K2TiMoO6 (P4/mmm, tetragonal), at p = 10 GPa by PBEsol => volume 11 Å³/atom
Na2PbCuBr6 (Fm-3m, cubic) by PET-OMat-S (machine-learned potential) (remark: without LO-TO splitting) => top optical phonon 177 cm-1
Ti3MoAl8 (Imm2, orthorhombic), biaxial ε∥ = +3%, (001) plane by PBEsol => density of states within about 0.4 eV of the Fermi level 0.592 states/eV per atom, energy relative to the unstrained cell 17.28 meV/atom, mean in-plane stress, positive in tension 5.538 GPa
YBi2O4Cl (P4/mmm, tetragonal), uniaxially strained by +2.25% along [001] by HSE06@PBE => calculated smallest direct gap 2.960 eV
MgSnN2 (Ima2, orthorhombic) by PET-OMat-S (machine-learned potential) => energy of formation 0.0 eV/atom
Pb5S2Se2Te (I4mm), I4mm order with 20% unlike pairs by PET-OMAD-S (machine-learned potential) => volume 29 Å³/atom
1T-VTe2 by LDA (remark: doubtful) => mean Fermi velocity 2.949 10⁵ m/s
ScBa2NbO6 (P4/mmm, tetragonal), biaxial ε∥ = -1.6%, (001) plane by TPSS => calculated smallest direct gap 0.772 eV
Ta2NbN3 (P-6m2, hexagonal) by PBE (remark: doubtful: it includes the strain energy of another functional's geometry) => energy relative to the P63/mmc order 2.265 meV/atom
CoCuAl (I4mm), on the lattice of CoAgAl by PBEsol => calculated band gap 0.0 eV
Co2IrSi6 (P-3m1, trigonal) by r2SCAN => calculated band gap 0.0 eV
MnZnS2 (Cm, monoclinic), under biaxial strain of +1.5% in the (001) plane, other dimensions fixed by PBEsol => mean distance to the nearest neighbour 2.332 Å, shortest distance from Mn to its first shell of neighbours 2.322 Å, longest distance from Mn to its first shell of neighbours 2.389 Å
Si2N2O (Cmc2_1, orthorhombic), biaxial ε∥ = -2%, (001) plane by PW91 => calculated smallest direct gap 5.333 eV
Pb2Si4CGe5 (P3m1), at 4.5 GPa by rVV10 => calculated band gap 0.0 eV
A15 Ti3Hg (Pm-3n, cubic) by r2SCAN => volume 17 Å³/atom; vs expt.: volume = 17.44 Å³/atom (diffraction)
Hf2GeSiO8 (Cmmm, orthorhombic) by PBE => calculated band gap 1.7 eV
GeSi2O6 (C222, orthorhombic), uniaxial strain ∥ [001]: +3%, transverse dimensions constant by PBEsol => calculated smallest direct gap 4.397 eV
Ca2WN2 (C2/m, monoclinic), biaxial ε∥ = +1.5%, (100) plane by SevenNet-0 (machine-learned potential) => energy relative to the unstrained cell 2.807 meV/atom, mean in-plane stress, positive in tension 1.694 GPa
CsCu2Br3 (Cmcm, orthorhombic), lattice fixed to that of CsCu2I3 by HSE06 => calculated band gap 3.0 eV; vs expt.: unstrained CsCu2Br3 (Cmcm): optical gap = 3.89 eV (powder, photoluminescence excitation peak at room temperature)
MoCrSb4 (P2) by PBE => energy of formation 0.1 eV/atom
Ba2YCu3O8 (P4/mmm, tetragonal), at p = 8 GPa by AM05 => density of states within about 0.4 eV of the Fermi level 0.480 states/eV per atom
cubic Laves phase ZrMn2 by AM05 (remark: doubtful: it includes the strain energy of another functional's geometry) => energy of formation -0.2 eV/atom; vs expt.: ZrMn2 (P63/mmc): formation enthalpy = -66.6 kJ/mol, or -0.2301 eV/atom (high-temperature drop calorimetry)
B1 CdS, biaxial ε∥ = +4.5%, (001) plane by PBEsol => density 5.736 g/cm³, mean distance to the nearest neighbour 2.621 Å, shortest distance from Cd to its first shell of neighbours 2.621 Å, longest distance from Cd to its first shell of neighbours 2.824 Å, strain normal to the (001) plane -3.008 %; vs expt.: unstrained CdS (greenockite, P63mc): density = 4.819 g/cm³
hcp Cu (P6_3/mmc, hexagonal) by LDA+SOC => density of states within about 0.2 eV of the Fermi level 0.336 states/eV per atom, mean Fermi velocity 9.521 10⁵ m/s